trigonal Sn$_{3}$Au$_{3}$AgIn$_{2}$ (space group P3m1, trigonal)
functional: r2SCAN+rVV10
cell volume per atom: 23.2 Å³ per atom

bcc SF6 (space group Im-3m)
functional: HSE06+D3
calculated direct gap E$_{g}$,dir: 9.321 eV

rhombohedral KNbO3 (space group R3m), +2.25% shear strain between [11-20] and [1-100]
functional: DFT-HSE06
remark: doubtful
hole effective mass m$_{h}$* harmonically averaged over directions: 1.473 m₀

rhombohedral Co$_{3}$Sr (space group R$\bar{3}$m, rhombohedral), on the lattice of SrCu3
functional: DFT (LDA)
calculated energy gap: 0.00 eV

SrAuBi (space group P63/mmc)
functional: TPSS
cell volume per atom: 30.1 Å³ per atom
experiment: volume = 28.80 Å³/atom (diffraction)

rhombohedral In$_{4}$HgSb$_{4}$Te (space group R3m, rhombohedral)
functional: SOGGA
heat of formation: -0.05 eV/atom

Zr7Te (space group Fm-3m)
functional: DFT-PBEsol
heat of formation: -0.22 eV/atom

La8Pd2Se2S3O (space group C2/m), at 1.5 GPa
functional: optB88-vdW
D(E) averaged from about 0.4 eV below to about 0.4 eV above E$_{F}$: 0.628 states/eV per atom

tetragonal InRhFeHf (space group P4/nmm, tetragonal)
functional: RPA@r2SCAN
ΔE vs. F$\bar{4}$3m order: -11.27 meV/atom

cubic Pt$_{2}$Lu$_{2}$O$_{7}$ (space group Fd$\bar{3}$m, cubic), -3.6% biaxial strain in the (111) plane, other dimensions held
functional: DFT-r2SCAN
hole effective mass m$_{h}$* harmonically averaged over directions: 1.364 m₀
optical transition energy (median): 6.484 eV
strain energy E$_{s}$: 56.06 meV/atom
mean in-plane stress σ$_{∥}$ (positive = tensile): -21.95 GPa

cubic TaHf (space group Pm$\bar{3}$m, cubic), -0.75% biaxial strain in the (001) plane
functional: DFT-r2SCAN
D(E) averaged from about 0.2 eV below to about 0.2 eV above E$_{F}$: 1.797 states/eV per atom
mean Fermi speed: 4.354 10⁵ m/s
strain energy E$_{s}$: -2.100 meV/atom
mean in-plane stress σ$_{∥}$ (positive = tensile): 0.728 GPa

orthorhombic ordered Si$_{4}$Sn$_{0.5}$Ge$_{2.5}$C (space group Fmm2, orthorhombic), +0.75% shear strain between [100] and [010]
functional: DFT-r2SCAN
D(E) averaged from about 0.4 eV below to about 0.4 eV above E$_{F}$: 0.097 states/eV per atom
strain energy E$_{s}$: 0.164 meV/atom
shearing stress: 0.375 GPa

wilkmanite (Ni3Se4) (space group C2/m)
functional: DFT-PBEsol
D(E) averaged from about 0.2 eV below to about 0.2 eV above E$_{F}$: 0.541 states/eV per atom

rhombohedral Al$_{2}$Zn$_{3}$S$_{5}$Se (space group R3, rhombohedral)
functional: DFT-HSE06
cell volume per atom: 21.5 Å³ per atom

rhombohedral Hf$_{3}$Si$_{3}$N$_{8}$ (space group R3, rhombohedral)
functional: AM05
remark: doubtful: it includes the strain energy of another functional's geometry
heat of formation: -1.16 eV/atom

tetragonal Zn$_{2}$MnSrBaAs$_{2}$O$_{2}$ (space group I4mm, tetragonal), -0.5% biaxial strain in the (001) plane
functional: DFT-PBEsol
magnetization M: 0.50 Bohr magnetons per atom

Ag3AuSe2 (space group R32)
functional: DFT-HSE06
calculated energy gap: 0.65 eV
experiment: Ag3AuSe2 (I4132): band gap = 0.9 eV (powder, diffuse reflectance)

1T-niobium disulfide
functional: r2SCAN+rVV10+SOC
cell volume per atom: 19.5 Å³ per atom

CsFeI3 (space group P63/mmc), spins ferromagnetic
functional: DFT-PBEsol
heat of formation: -0.85 eV/atom

orthorhombic Al$_{5}$LiIr$_{6}$ (space group Cmmm, orthorhombic), +1.5% uniaxial strain along [001]
functional: DFT-PBEsol
remark: doubtful
strain energy E$_{s}$: 2.858 meV/atom

bcc yttrium (space group Im$\bar{3}$m, cubic), at 2 GPa
functional: DFT-PBEsol
D(E) averaged from about 0.2 eV below to about 0.2 eV above E$_{F}$: 2.451 states/eV per atom
mean Fermi speed: 2.807 10⁵ m/s
elastic stiffness c11: 17.90 GPa
elastic stiffness c12: 60.49 GPa
elastic stiffness c44: 21.26 GPa

triclinic C$_{10}$H$_{6}$Te$_{2}$ (space group P$\bar{1}$, triclinic), at 0.5 GPa
functional: rVV10
hole effective mass m$_{h}$* harmonically averaged over directions: 1.345 m₀

tetragonal selenium trioxide (space group P$\bar{4}$2$_{1}$c, tetragonal), at 6 GPa
functional: SevenNet-l3i5+D3(BJ) (machine-learned potential)
cell volume per atom: 11.9 Å³ per atom
experiment: SeO3 (P-421c) at ambient pressure: volume = 15.32 Å³/atom (diffraction)

tetragonal PtFr$_{2}$F$_{5}$ (space group P4/mmm, tetragonal)
functional: DFT-PBEsol
cell volume per atom: 22.8 Å³ per atom